Simulation summary

Compound & Symmetry & Case & Functional & Result & observed \\
\hline
TiWNiCu & #6 & - & EV93 & density of states within about 0.2 eV of the Fermi energy 0.661 states/eV per atom & - \\
Mn₂CoPb₃ & #65 & - & WC & density of states within about 0.2 eV of the Fermi energy 1.001 states/eV per atom; spin polarization near EF -19.82 %; largest local spin magnetic moment μ_spin 2.634 μ_B & - \\
V3Se2Te4 & P3m1 & on the lattice of Mo3Se2Te4 & MS0 & density of states within about 0.2 eV of the Fermi energy 0.332 states/eV per atom; spin polarization near EF -3.80 %; largest local spin magnetic moment μ_spin 1.234 μ_B & - \\
hcp Co & - & -0.8% uniaxial strain parallel to [1-100] & PBEsol & density of states within about 0.2 eV of the Fermi energy 0.853 states/eV per atom; spin polarization near EF -62.43 %; largest local spin magnetic moment μ_spin 1.552 μ_B; energy relative to the unstrained structure 0.730 meV/atom; uniaxial stress (tension positive) -2.663 GPa & unstrained Co (P63/mmc): ordered moment = 1.71 μB (powder, for Co) \\
PdPtZnTe6 & P312 & - & PBEsol & density of states within about 0.2 eV of the Fermi energy 0.470 states/eV per atom & - \\
Pt₅Cu & #189 & - & HSE06 & density of states within about 0.2 eV of the Fermi energy 1.195 states/eV per atom & - \\
TiTaRu₂Si₄ & #99 & - & HSE06 & density of states within about 0.2 eV of the Fermi energy 0.405 states/eV per atom & - \\
Pd₅PbP & #123 & - & WC & density of states within about 0.2 eV of the Fermi energy 0.405 states/eV per atom & - \\